Simulation summary

Q: What does r2SCAN give for the (11-20) surface plane of Pd<sub>2</sub>LaSrAs<sub>2</sub> [P-3m1, no. 164] (4.3 Å film)?
A: The mean distance to the nearest neighbour is 2.631 Å, the distance between the film's outermost nuclei is 2.235 Å and the shortest distance between two atoms is 2.443 Å.

Task: estimate the PBE0-1/3 result for PtSeO<sub>4</sub> [Cmcm, no. 63].
Answer: volume 11.7 Å³/atom

Task: estimate the mBEEF result for Ru<sub>7</sub>SSi<sub>8</sub> [P1, no. 1] (far pair) (remark: doubtful: it includes the strain energy of another functional's geometry).
Answer: interaction energy of the pair (negative for attraction) -0.512 eV

Q: What does PBEsol give for the (010) surface plane of Mo<sub>3</sub>W<sub>2</sub>Ta<sub>3</sub> [Immm, no. 71] (6.7 Å film)?
A: The density of states within about 0.2 eV of the Fermi level is 0.938 states/eV per atom.

Q: What does PBEsol give for Li<sub>2</sub>TeF<sub>6</sub> [P312, no. 149]?
A: The lattice constant a is 5.256 Å, the lattice constant c is 4.538 Å, the density is 3.908 g/cm³, the mean distance to the nearest neighbour is 2.056 Å and the mean distance from Li to its 6 nearest neighbours is 2.080 Å.

Q: What does HISS give for tin-site gallium (GaSn) in SnPt<sub>2</sub>Sc [P6<sub>3</sub>/mmc, no. 194] (1 in 8)?
A: The density of states within about 0.4 eV of the Fermi level is 0.323 states/eV per atom.

Task: estimate the PBEsol result for Chevrel phase CdMo<sub>6</sub>S<sub>8</sub>.
Answer: density of states within about 0.4 eV of the Fermi level 0.471 states/eV per atom

Q: What does PBEsol give for Y substituting for Cm in CmO2 [Fm-3m] (1 in 8)?
A: The lattice constant a is 5.341 Å, the mean distance from the doped site to its 8 nearest neighbours is 2.345 Å and the change in volume per atom is -0.942 %.

Q: What does r2SCAN give for tungsten-site palladium (PdW) in Rh<sub>3</sub>W [P6<sub>3</sub>/mmc, no. 194] (1 in 6)?
A: The density of states within about 0.4 eV of the Fermi level is 0.875 states/eV per atom.

Q: What does r²SCAN+rVV10 give for CoGe2 [C2/m]?
A: The density of states within about 0.2 eV of the Fermi level is 0.451 states/eV per atom.

Task: estimate the rev-vdW-DF2 result for a neutral chlorine-on-indium antisite defect (ClIn) in InMgCl<sub>3</sub> [Pm-3m, no. 221] (40-atom cell, from the pure elements) (remark: doubtful: it includes the strain energy of another functional's geometry).
Answer: formation energy 3.34 eV

Task: estimate the LDA result for Sn substituting for Si (site 2 of 2) in WTiSi2C4 [P3m1] (12.5% Sn).
Answer: density of states within about 0.4 eV of the Fermi level 0.274 states/eV per atom

When GaFe (R-3m) is measured, a = 12.437, c = 7.764 Å (powder diffraction refinement).
Q: What does PBEsol give for GaFe [R-3m, no. 166]?
A: The lattice constant a is 12.24 Å and the lattice constant c is 7.567 Å.

Task: estimate the r2SCAN result for ordered In<sub>0.2</sub>Ga<sub>0.8</sub>P [R3m, no. 160].
Answer: calculated band gap 1.54 eV

In experiments on CdSnO3 (R-3), the band gap is 3.07 eV (ilmenite).
Q: What does mBJ give for ilmenite CdSnO3 [R-3]?
A: The calculated widest gap near the Fermi level is 3.098 eV and the calculated gap between filled and empty levels is 3.098 eV.

Task: estimate the MACE-MPA-0 (machine-learned potential) result for tin-site silver (AgSn) in A15 SnNb<sub>3</sub> [Pm-3n, no. 223] (1 in 8).
Answer: substitution energy 1.74 eV